formula & space group & system & functional & remark & maximum zone-center phonon frequency (no LO-TO splitting) [cm-1] & observed \\
\hline
TiInO3 & No. 221 & - & MACE-MPA-0 (machine-learned potential) & without LO-TO splitting & 465 & - \\
Ge2Si & Imm2 & - & PET-MAD-S 1.6 (machine-learned potential) & without LO-TO splitting & 400 & - \\
CdCl2 & R-3m & - & r²SCAN+D3(BJ) & without LO-TO splitting & 234 & - \\
barium metaantimonate & No. 162 & - & DFT-PBE & without LO-TO splitting & 623 & - \\
CuAu-ordered GaInP2 & P-4m2 & +2.4% biaxial strain in the (001) plane, other dimensions held & DFT-PBEsol & without LO-TO splitting & 316 & unstrained GaInP2 (alloy, F-43m): highest zone-centre phonon = 372 cm⁻¹ (infrared transmission) \\
Al3PAsSb & No. 8 & - & PET-MAD-S 1.6+D3(BJ) (machine-learned potential) & without LO-TO splitting & 414 & - \\
cubic boron antimonide & - & - & DFT-r2SCAN & without LO-TO splitting & 598 & - \\
MnMg & No. 221 & - & DFT-PBEsol & not the ground state; without LO-TO splitting & 282 & - \\
Hg2Pr & No. 191 & - & DFT-r2SCAN & not the ground state; without LO-TO splitting & 133 & - \\
ZnHgS2 & No. 160 & - & Stillinger-Weber (force field) & without LO-TO splitting & 450 & - \\
cubic tantalum monocarbide & - & -1.5% strain applied along the [001] axis & PET-MAD-S 1.6 (machine-learned potential) & without LO-TO splitting & 564 & - \\
rock-salt ytterbium monotelluride & - & - & DFT-PBE & doubtful; without LO-TO splitting & 102 & zone-centre TO phonon = 98 cm⁻¹ (IR) \\
Al2ZnSrAs & No. 156 & - & MACE-MPA-0 (machine-learned potential) & without LO-TO splitting & 267 & - \\
bismuth telluride iodide & - & ultrathin sheet, under an in-plane biaxial strain of +0.75% & DFT (LDA) & without LO-TO splitting & 161 & - \\
InAlNSb & No. 25 & - & MACE-MPA-0 (machine-learned potential) & doubtful: it relaxed to a cell whose proportions differ from the given one's by over 8%; without LO-TO splitting & 657 & - \\
AlGaSb2 & No. 115 & - & SevenNet-0+D3(BJ) (machine-learned potential) & without LO-TO splitting & 310 & - \\